Computed values

LDA run on C₆H₃F₃ in #15, under 1.5 GPa pressure finished: average electron effective mass = 2.99 m0
r²SCAN run on pyrite-type lead(IV) oxide in #205, +3% strain applied along the [111] axis finished: strain-induced change in total energy = 6.481 meV/atom, uniaxial tensile stress (negative in compression) = 5.558 GPa
PBEsol run on Y3Zn2Ga in P-3m1 finished: formation energy from the elements = -0.46 eV/atom
MACE-MPA-0 (machine-learned potential) run on NbPd₄Ta in #65 finished: GH = 52.80 GPa, isotropic Young's modulus in the Voigt–Reuss–Hill (VRH) scheme = 146.0 GPa, νH = 0.383, polycrystalline P-wave velocity = 4.840 km/s, aggregate shear-wave velocity VS = 2.109 km/s, elastic-constant Debye temperature TD = 279.6 K
PBEsol run on AgO₃Se in #11, lattice fixed to that of AgTeO₃ (remark: doubtful) finished: average electron effective mass = 1.68 m0
PBEsol run on BaNbO₆ScSn in #160 (remark: doubtful) finished: direction-averaged hole mass mh (harmonic mean) = 1.074 m0
PBEsol run on Co₃FeMnNi₂Pd in #2 finished: net magnetic moment μ = 1.47 Bohr magnetons per atom
HSE12 run on PtSiTa in #62, biaxial ε∥ = +1.5%, (001) plane finished: computed bandgap energy = 0.00 eV
r²SCAN+rVV10 run on SnO (stannous oxide) in #29, -1.5% strain applied along the [100] axis finished: direction-averaged hole mass mh (harmonic mean) = 0.847 m0, median optical transition energy = 4.504 eV, strain-induced change in total energy = 0.998 meV/atom, uniaxial tensile stress (negative in compression) = -0.858 GPa
LDA run on SrMgCdSi2 in P42/mmc finished: volume per atom = 21.1 Å3/atom
MACE-MPA-0 (machine-learned potential) run on 4H-elemental silver in #194, -2% strain applied along the [112̄0] axis finished: volume per atom = 17.9 Å3/atom; vs observed: unstrained Ag (P63/mmc): volume = 18.04 Å³/atom (diffraction)
SevenNet-0 (machine-learned potential) run on NaSeO2F in P21/m finished: softest optical mode frequency at q = 0 (negative if unstable) = 26.36 cm⁻¹
HISS run on NbV3Mo2Si2 in Pmm2, +0.5% uniaxial strain along [010] finished: volume per atom = 13.8 Å3/atom
r²SCAN run on GeO₆Sc₂Zn in #123 finished: computed bandgap energy = 0.00 eV
PBEsol run on Heusler-type trimanganese silicide, biaxial ε∥ = -0.5%, (001) plane (remark: doubtful) finished: computed bandgap energy = 0.00 eV; vs observed: unstrained Mn3Si (Fm-3m): band gap = 0 eV (metallic, no gap)
HSE06 run on Nb₂PbS₆ in #162, lattice fixed to that of PbRu₂S₆ finished: density of states N(E) averaged over approximately EF ± 0.2 eV = 0.385 states/eV per atom
HSE06 run on Co₃Rh in #44 finished: computed bandgap energy = 0.00 eV
r²SCAN run on Cr₂FeO₈Sr in #164, ε = +2% along [112̄0], all other strain components zero finished: net magnetic moment μ = 0.33 Bohr magnetons per atom
r²SCAN run on AuBa₂Ca in #59 finished: volume per atom = 44.8 Å3/atom
HSE06 run on chalcostibite copper antimony disulfide, -3.6% strain applied along the [010] axis finished: computed direct band gap = 1.980 eV, strain-induced change in total energy = 7.709 meV/atom, uniaxial tensile stress (negative in compression) = -3.197 GPa; vs observed: unstrained CuSbS2 (Pnma): smallest direct gap = 1.6 eV (300 K, optical absorption)
HSE06 run on Ba₂PdS in #166, lattice fixed to that of Ba₂PdSe finished: elastic stiffness c33 = 51.17 GPa, elastic stiffness c44 = 18.36 GPa, νH = 0.239, polycrystalline P-wave velocity = 3.245 km/s, aggregate shear-wave velocity VS = 1.900 km/s, elastic-constant Debye temperature TD = 190.1 K
PBEsol+DMFT run on Co₃Ni₄Pd in #12, biaxial ε∥ = +1%, (100) plane finished: long-time d-shell moment in the paramagnet (maximum over sites) = 1.350 μ_B, largest equal-time local magnetic moment of any d shell = 1.781 μ_B, quasiparticle mass enhancement 1/Z = 2.922
SevenNet-l3i5 (machine-learned potential) run on Co₇Mn in #225 finished: polycrystalline P-wave velocity = 5.390 km/s, aggregate shear-wave velocity VS = 3.088 km/s, elastic-constant Debye temperature TD = 468.2 K
LDA run on Co₄InSbSn₂ in #139, lattice fixed to that of Ag₄InSn₂Sb finished: density of states N(E) averaged over approximately EF ± 0.2 eV = 2.145 states/eV per atom, spin polarization near the Fermi level = -63.20 %, largest single-site spin moment (m_max) = 1.132 μ_B